When Na2CoSnO4 (space group C2/m) (+2% biaxial strain in the (001) plane, other dimensions held) is calculated with r2SCAN+rVV10, the largest atomic spin magnetic moment is 2.584 Bohr magnetons. When SrMnSi2O7 (space group Cmcm) is calculated with r2SCAN, the largest atomic spin magnetic moment is 2.550 Bohr magnetons. We ran RPBE on HfNbTi2O8 (space group Pm) (+3.6% shear strain between [100] and [010]) and found that its largest atomic spin magnetic moment is 0.301 Bohr magnetons. When LiNi2SnF9 (space group Cccm) is calculated with PBE+U, the largest atomic spin magnetic moment is 1.840 Bohr magnetons. We ran PW91 on CdMnTe2 (space group Cmmm) (+2% biaxial strain in the (100) plane) and found that its largest atomic spin magnetic moment is 4.315 Bohr magnetons. When Li2CoHfF8 (space group I-4) is calculated with r2SCAN, the largest atomic spin magnetic moment is 2.790 Bohr magnetons. When spinel CdCr2O4 (space group Fd-3m) (spins alternating (001) planes) is calculated with PBE, the largest atomic spin magnetic moment is 3.024 Bohr magnetons. We ran LDA on VTe (space group Cmcm) and found that its largest atomic spin magnetic moment is 1.727 Bohr magnetons. We ran r2SCAN on YCr4Mn3O12 (space group Im-3) and found that its largest atomic spin magnetic moment is 3.880 Bohr magnetons. We ran PBE+U on CuCr2O3 (space group C2/m) and found that its largest atomic spin magnetic moment is 3.481 Bohr magnetons. When CuCrS2 (space group R3m) (+2% biaxial strain in the (0001) plane, other dimensions held) is calculated with LDA, the largest atomic spin magnetic moment is 2.814 Bohr magnetons. As measured, unstrained CuCrS2 (R3m) has an ordered moment of 2.37 μB (for Cr, by neutron diffraction). When FeAlO3 (space group R32) is calculated with r2SCAN, the largest atomic spin magnetic moment is 3.786 Bohr magnetons. When AgMnMoO4 (space group Imma) is calculated with PBE+U, the largest atomic spin magnetic moment is 4.600 Bohr magnetons. When SrNiBi4 (space group Pmma) is calculated with PBE, the largest atomic spin magnetic moment is 0.000 Bohr magnetons. When K2MnF4 (space group I4/mmm) is calculated with PBE, the largest atomic spin magnetic moment is 4.387 Bohr magnetons. Experiment gives it an ordered moment of 4.54 μB (K2NiF4 type, single crystal, for Mn, 4.2 K, neutron scattering). We ran BLYP on La2FeAlO6 (space group P4/mmm) (at 5 GPa) (remark: doubtful) and found that its largest atomic spin magnetic moment is 2.052 Bohr magnetons.